| formula | space group | measured | theory | remark | result |
|---|---|---|---|---|---|
| Lu<sub>3</sub>ZrRh<sub>4</sub> | Im-3m, No. 229 | - | PBE | - | mass density 11.40 g cm⁻³; cohesive energy 6.08 eV/atom; D(E<sub>F</sub>) 0.71 per eV per atom |
| LiGeI<sub>3</sub> | P3m1, No. 156 | - | DD-r²SCANH with spin-orbit coupling | - | calculated E<sub>g</sub> 2.59 eV |
| CsTaO<sub>3</sub> | C2/m, No. 12 | - | r2SCAN | - | mass density 6.76 g cm⁻³; cohesive energy 6.28 eV/atom |
| NaRhIn<sub>2</sub> | Cmcm, No. 63 | - | r2SCAN | - | ΔH<sub>f</sub> -0.32 eV/atom |
| Hf3Ta2Ge3C | P63/mcm | - | r2SCAN | - | TD-DFT reflectivity R at λ = 58.4 nm 17.7 %; TD-DFT reflectivity R at λ = 30.4 nm 2.39 %; inverse absorption coefficient α⁻¹ at 58.4 nm from time-dependent density functional theory 17.4 nm; inverse absorption coefficient α⁻¹ at 30.4 nm from time-dependent density functional theory 7.8 nm |
| Fr<sub>2</sub>SiS<sub>3</sub> | C2/m, No. 12 | - | r²SCANh | - | calculated direct gap E<sub>g</sub>^dir 3.99 eV; calculated fundamental gap including spin–orbit effects 3.98 eV; mass density 4.47 g cm⁻³; E<sub>hull</sub> (compound itself excluded from the hull) -123 meV atom⁻¹ |
| CsPbBr3 | Pmmn | CsPbBr3 (Pnma): volume = 39.83 Å³/atom (diffraction) | HSEsol | - | cell volume per atom 37.0 Å^3/atom |
| FeTiSiO<sub>5</sub> | Cc, No. 9 | - | r²SCAN+U | - | mass density 3.84 g cm⁻³; E<sub>hull</sub> (compound itself excluded from the hull) 15 meV atom⁻¹ |
| Na<sub>3</sub>ZnNi<sub>4</sub>O<sub>8</sub> | P2/m, No. 10 | - | r2SCAN | the magnetic order is undecided | largest atomic magnetic moment 1.60 μB; saturation magnetisation μ_0M_s 0.00 T; energy gain of the FM state over the most stable alternative spin configuration -3 meV per magnetic atom |
| Bi<sub>2</sub>IBr | C2/m, No. 12 | - | r²SCAN+rVV10 | - | mass density 6.81 g cm⁻³; E<sub>hull</sub> (compound itself excluded from the hull) 19 meV atom⁻¹; cohesive energy 2.43 eV/atom |
| KNaSnSi | C2/c, No. 15 | - | r2SCAN | - | mass density 2.60 g cm⁻³; E<sub>hull</sub> (compound itself excluded from the hull) 66 meV atom⁻¹; cohesive energy 2.62 eV/atom |
| CeNiAl<sub>4</sub> | Cmcm, No. 63 | - | PBE | - | mass density 4.79 g cm⁻³; E<sub>hull</sub> (compound itself excluded from the hull) -16 meV atom⁻¹; cohesive energy 4.35 eV/atom; D(E<sub>F</sub>) 0.80 per eV per atom |
| Mg<sub>3</sub>AlN<sub>3</sub> | R3m, No. 160 | - | r²SCANh | - | calculated E<sub>g</sub> 3.29 eV |
| Rb<sub>2</sub>LiGdCl<sub>6</sub> | Fm-3m, No. 225 | - | PBE | - | largest atomic magnetic moment 6.88 μB; saturation magnetisation μ_0M_s 0.28 T; energy gain of the FM state over the most stable alternative spin configuration 0.0 meV per magnetic atom |
| Cr<sub>2</sub>SbAsO<sub>6</sub> | R3, No. 146 | - | HSE06 | - | calculated direct gap E<sub>g</sub>^dir 4.32 eV; mass density 4.25 g cm⁻³ |
| RbMnCl<sub>3</sub> | Imma, No. 74 | RbMnCl3 (phase not stated): ordered moment = 3.9 μB (for Mn, 4.2 K, from (100)+(003)+(101) magnetic lines, neutron diffraction) | r²SCAN+U | - | largest atomic magnetic moment 4.48 μB; saturation magnetisation μ_0M_s 0.00 T; energy gain of the FM state over the most stable alternative spin configuration -26 meV per magnetic atom |
| Ac2NiMnO6 | Fm-3m | - | PBE+U | - | ΔH<sub>f</sub> -2.69 eV/atom |
| Lu<sub>12</sub>Ni<sub>5</sub>Ga<sub>2</sub> | Imm2, No. 44 | - | r2SCAN | - | mass density 10.07 g cm⁻³; E<sub>hull</sub> (compound itself excluded from the hull) 48 meV atom⁻¹; cohesive energy 4.63 eV/atom; D(E<sub>F</sub>) 0.60 per eV per atom |
| Na2PdO2 | Immm | - | r²SCAN+rVV10 | - | ΔH<sub>f</sub> -1.25 eV/atom |
| BaPS<sub>3</sub> | P2<sub>1</sub>/c, No. 14 | - | PBE | - | ΔH<sub>f</sub> -1.20 eV/atom |
| Cs<sub>2</sub>InH<sub>3</sub> | P6<sub>3</sub>mc, No. 186 | - | r2SCAN | - | cell volume per atom 28.9 Å^3/atom |
| NiFeO(AsO<sub>4</sub>) | P-1, No. 2 | - | HSE06 | - | cell volume per atom 10.9 Å^3/atom |
| BaAgCuS<sub>2</sub> | I-4m2, No. 119 | - | r2SCAN | - | calculated E<sub>g</sub> 1.28 eV |
| KNO | P-1, No. 2 | - | r²SCANh | - | calculated E<sub>g</sub> 3.71 eV |